DFT results

Crystal & Symmetry & System & Method & Remark & Result & observed \\
\hline
cubic PdFe & #221 & - & r2SCAN meta-GGA & not the ground state & formation energy -0.02 eV atom⁻¹ & - \\
wurtzite CdS & - & [11-20] axis strained uniaxially by -2% & DFT (PBEsol) & - & unit cell dimension a 4.138 Å; unit-cell edge length c 6.754 Å; mass density 4.863 g cm⁻³; average distance from each atom to its closest neighbor 2.519 Å; d_min(S–first shell) 2.519 Å; longest S bond length in the first coordination shell 2.526 Å & unstrained CdS (P63mc): density = 4.82 g/cm³ (300 K); unstrained CdS (hexagonal, P63mc): a = 4.136, c = 6.714 Å (300 K) \\
monoclinic Mg5Se2Te3 & #12 & applied [100]–[010] shear of +2.25% & PBE0 & - & theoretical minimum direct band gap 2.255 eV & - \\
rhombohedral AgFeO2 & #166 & - & DFT (PBE) & - & net magnetization 0.26 μ_B/atom & - \\
rhombohedral AlBNP & #160 & - & r2SCAN meta-GGA & - & unit cell dimension a 3.152 Å; unit-cell edge length c 31.91 Å; mass density 3.005 g cm⁻³; average distance from each atom to its closest neighbor 1.899 Å & - \\
chalcostibite CuSbS2 & Pnma & - & PBE+D3(BJ) & doubtful & CBM effective mass 0.64 mₑ & - \\
tetragonal In2ScAlO6 & #123 & - & r2SCAN meta-GGA & - & density of states within about 0.2 eV of the Fermi energy 0.248 states/eV per atom & - \\
AuAg & Pmmn & on the lattice of AuCu & DFT (PBEsol) & - & density of states within about 0.2 eV of the Fermi energy 0.232 states/eV per atom; Fermi-surface average of v_F 12.93 10⁵ m/s & - \\
orthorhombic Sb4Se3Te3 & #31 & biaxially strained by -0.5% in the (010) plane & DFT-LDA & doubtful: the k-points may have missed a band edge, or a crossing of bands & CBM effective mass 0.16 mₑ & - \\
HfTaGe2 & P4/mmm & - & DFT (PBEsol) & - & frequency of the lowest Γ-point optical mode (negative values denote imaginary frequencies) 49.50 cm-1 & - \\
orthorhombic HfSn3O8 & #65 & under 1.5 GPa pressure & r2SCAN meta-GGA & - & average volume per atom 10.8 Å³ per atom & - \\
LiTlBr2 & P4/mmm & - & DFT (PBE) & - & unit cell dimension a 3.761 Å; unit-cell edge length c 23.50 Å; mass density 5.561 g cm⁻³; average distance from each atom to its closest neighbor 3.275 Å & - \\
cubic Cs2TeI6 & #225 & applied [110]–[001] shear of +2.4% & PBE0@PBE & - & theoretical band-gap energy 2.41 eV & unstrained Cs2TeI6 (Fm-3m): optical gap = 1.52 eV (optical) \\
tetragonal Li5GaN2Te & #123 & - & DFT-LDA & - & elastic constant C13 24.23 GPa; elastic constant C33 163.2 GPa; elastic constant C44 14.94 GPa & - \\
Na2TaNbO6 & Amm2 & +1.6% uniaxial strain along [010] & HSE06@PBE & - & theoretical minimum direct band gap 4.465 eV & - \\
tetragonal Co2NiPtCu4 & #99 & - & DFT-LDA & - & density of states within about 0.2 eV of the Fermi energy 0.787 states/eV per atom; DOS spin polarization near E_F -53.67 %; largest local spin magnetic moment μ_spin 1.586 Bohr magnetons & - \\
HfZr2NbN4 & R3m & - & MACE-MPA-0 (machine-learned potential) & without LO-TO splitting & highest phonon wavenumber at q = 0 (without LO–TO splitting) 483 cm-1 & - \\
orthorhombic W2MoSi6 & #69 & [001] axis strained uniaxially by -0.75% & DFT (PBEsol) & - & longest Mo bond length in the first coordination shell 2.621 Å; average strain perpendicular to the loading direction 0.099 % & - \\
rhombohedral Mg3Ag4In & #166 & biaxially strained by -0.5% in the (0001) plane & revTPSS & - & density of states within about 0.2 eV of the Fermi energy 0.252 states/eV per atom & - \\
tetragonal EuCo4Ni6Si2 & #129 & - & PBE+U & - & average volume per atom 12.2 Å³ per atom & - \\
hexagonal NbWSi & #189 & - & DFT (PBE) & - & average volume per atom 15.5 Å³ per atom & - \\
monoclinic Sc2InN3 & #12 & biaxially strained by -1.6% in the (001) plane & DFT-LDA & - & longest N bond length in the first coordination shell 2.378 Å; strain perpendicular to the (001) plane 1.153 % & - \\
trigonal Sn5Ge7Si4 & #156 & applied [1-100]–[11-20] shear of +1.5% & DFT (PBEsol) & - & strain energy E_s 0.163 meV/atom; shearing stress (τ) 0.225 GPa & - \\
Ta3VO10 & Pm & - & HSE06 hybrid DFT & - & theoretical band-gap energy 2.91 eV & - \\